| Crystal | Symmetry | System | Method | Remark | Result | experiment |
|---|---|---|---|---|---|---|
| Bi12GeO20 | I23 | - | HSE06+D3 | - | static dielectric constant κ 32 | static permittivity = 40 (sillenite, 298 K) |
| NaCl-type TbN | - | - | DFT-r2SCAN | - | unit-cell parameter a 4.926 Å | a = 4.933 Å (NaCl type) |
| ferruccite (NaBF4) | - | - | PBE0 | - | unit-cell parameter a 6.886 Å; b-axis length 6.256 Å; lattice parameter c 6.862 Å | a = 6.842, b = 6.272, c = 6.795 Å (293 K, synchrotron powder XRD, on the paper's own axes) |
| alpha-Gd | - | - | DFT-r2SCAN | - | unit-cell parameter a 3.639 Å; lattice parameter c 5.908 Å | a = 3.634, c = 5.781 Å (α, hP2, 298 K) |
| weissbergite (TlSbS2) | P-1 | - | MS2 | - | unit-cell parameter a 6.186 Å; b-axis length 6.356 Å; lattice parameter c 11.799 Å; lattice angle α 101.42 deg; interaxial angle β 97.12 deg; lattice angle γ 104.30 deg | a = 6.123, b = 6.293, c = 11.838 Å (on the paper's own axes) |
| zinc-blende HgSe | F-43m | - | BLYP | - | elastic stiffness coefficient c33 43.5 GPa; elastic stiffness coefficient c44 19.6 GPa; elastic stiffness coefficient c66 19.6 GPa | C44 = 22 GPa (single crystal, 298 K) |
| Ruddlesden–Popper Sr3Ti2O7 | I4/mmm | - | r²SCAN+D4 | - | cell volume per atom 13 Å³/atom | volume = 12.92 Å³/atom (diffraction) |
| half-Heusler MnNiSb | - | - | PBE0 | - | ΔHf -0.5 eV atom⁻¹ | - |
| rutile FeF2 | P4_2/mnm | - | r²SCAN+rVV10 | - | aggregate shear modulus 34.5 GPa; Young's modulus (isotropic average) 94.0 GPa; ν (polycrystalline) 0.364; elastic stiffness coefficient c11 128 GPa; elastic stiffness coefficient c12 105 GPa; elastic stiffness coefficient c13 98.8 GPa | C11 = 121.1 GPa (298 K), C12 = 98.7 GPa (at 1.5 K), C13 = 93.04 GPa (1.5 K) |
| spinel CdCr2S4 | Fd-3m | - | PBE0 | - | unit-cell parameter a 10.279 Å | a = 10.21 Å (spinel) |
| tetragonal MoSi2 | - | - | optB88-vdW | - | compression modulus 194 GPa | bulk modulus = 210 GPa |
| spinel FeCr2S4 | - | - | HSE06+D3 | D3 may have made this false | unit-cell parameter a 9.966 Å | a = 9.989 Å (spinel) |
| Heusler Ni2NbSn | - | - | RPBE | - | ΔHf -0.2 eV atom⁻¹ | - |
| ZrSiS | P4/nmm | - | r²SCAN0 | - | aggregate shear modulus 105 GPa; Young's modulus (isotropic average) 253 GPa; ν (polycrystalline) 0.206; elastic stiffness coefficient c11 299 GPa; elastic stiffness coefficient c12 69.6 GPa; elastic stiffness coefficient c13 78.4 GPa | - |
| rock-salt SrSe | Fm-3m | on the r2SCAN+rVV10 structure | G0W0 from r²SCAN | - | calculated band-gap energy 4.0 eV | band gap = 3.81 eV (NaCl structure, 2 K, indirect, X-Gamma) |
| phenacite (Be2SiO4) | - | - | r²SCAN+D4 | - | cell volume per atom 9 Å³/atom | volume = 8.82 Å³/atom (diffraction) |